{"compound": "RuGe2", "space_group": "C2/m", "method": "r2SCAN", "E_form [eV atom⁻¹]": -0.2}
{"compound": "Ga2NiFe4", "space_group": "R-3m", "system": "+1.5% biaxial strain in the (0001) plane", "method": "MS-B86bl", "magnetization M [μ_B/atom]": 1.3}
{"compound": "CoFe2LuC", "space_group": "P4/mmm", "system": "on the lattice of ScFe2CoC", "method": "r2SCAN", "calculated electronic band gap [eV]": 0.0}
{"compound": "HgPbTe2", "space_group": "C2/m", "method": "SevenNet-0 (machine-learned potential)", "bulk modulus B [GPa]": 23}
{"compound": "C16H8N2", "space_group": "P-1", "system": "at 3 GPa", "method": "rVV10", "remark": "without LO-TO splitting", "highest optical phonon frequency at Γ [cm⁻¹]": 3156}
{"compound": "Co2S", "space_group": "Cmcm", "system": "at 8 GPa", "method": "rev-vdW-DF2", "mean atomic volume [Å3/atom]": 12}
{"compound": "CuNaSe", "space_group": "Cmme", "system": "+1% biaxial strain in the (001) plane", "method": "HSE06+BSE", "R(589 nm) [%]": 19.55, "refractive index at a wavelength of 589 nm": 2.585}
{"compound": "TlSrO6I", "space_group": "P312", "system": "-2% uniaxial strain along [1-100]", "method": "PBEsol", "calculated smallest valence-to-conduction band gap at the same k-point [eV]": 1.726}
{"compound": "PtS2", "space_group": "Pnnm", "measured": "PtS2 (P-3m1): volume 18.26 Å³/atom (diffraction)", "method": "PBEsol", "mean atomic volume [Å3/atom]": 18}
{"compound": "Co4AgRu5", "space_group": "P4/mmm", "method": "r2SCAN", "DOS near E_F (about ±0.2 eV) [states/eV per atom]": 1.204, "spin polarization near the Fermi level [%]": -0.82, "largest local magnetic moment (spin contribution) [μ_B]": 1.542}
{"compound": "CuAgCs2Te2", "space_group": "P-6m2", "method": "AM05", "stiffness matrix element C13 [GPa]": 12.98, "stiffness matrix element C33 [GPa]": 37.50, "stiffness matrix element C44 [GPa]": 13.53, "ν_H": 0.265, "longitudinal wave velocity of the polycrystalline aggregate [km/s]": 3.079, "transverse wave speed c_T in a polycrystalline solid [km/s]": 1.740}
{"compound": "AlAgNiHf", "space_group": "F-43m", "method": "SevenNet-0 (machine-learned potential)", "remark": "without LO-TO splitting", "highest optical phonon frequency at Γ [cm⁻¹]": 244}
{"compound": "V3HfO6", "space_group": "R-3", "system": "-2.4% biaxial strain in the (0001) plane, other dimensions held", "method": "PET-MAD-S 1.6 (machine-learned potential)", "strain-induced change in total energy [meV per atom]": 14.65, "mean in-plane normal stress in the tension-positive convention [GPa]": -8.227}
{"compound": "Ge3Si4C3", "space_group": "R3m", "method": "PBEsol", "DOS near E_F (about ±0.2 eV) [states/eV per atom]": 0.235}
{"compound": "Sn4Pd8CaSr", "space_group": "I422", "method": "SevenNet-0 (machine-learned potential)", "bulk modulus B [GPa]": 107}
{"compound": "ZrMgO3", "space_group": "R-3c", "method": "r2SCAN", "E_form [eV atom⁻¹]": -3.3}